Calculated properties

Within r2SCAN, GdPd7Be (space group F-43m) is found to have a ρ of 10.85 g/cm³, a ΔE vs. competing phases of 62 meV per atom, an atomization energy per atom of 4.55 eV atom⁻¹ and a density of states at the Fermi level of 0.29 per eV per atom. Within r2SCAN, KTcO(PO4) (space group P4122) is found to have a net magnetic moment μ of 0.00 μB/atom. hexagonal BaTiS$_3$ (space group P6$_3$/mmc) was studied in r2SCAN, where its ρ equals 4.06 g/cm³, its ΔE vs. competing phases equals 22 meV per atom, its atomization energy per atom equals 5.05 eV atom⁻¹ and its density of states at the Fermi level equals 0.02 per eV per atom. Within r2SCAN+U, monoclinic La$_2$NiMnO$_6$ is found to have a site magnetic moment (max.) of 2.73 Bohr magnetons, a spontaneous magnetization of 0.50 T and a lowest energy among non-FM spin configurations, referenced to FM of 13 meV per magnetic atom. As measured, it has a saturation moment per atom of 0.42 μB (polycrystal, magnetization at 5 K). As measured, La2NiMnO6 (double perovskite) has an ordered moment of 3 μB (ceramic, for Mn, neutron diffraction).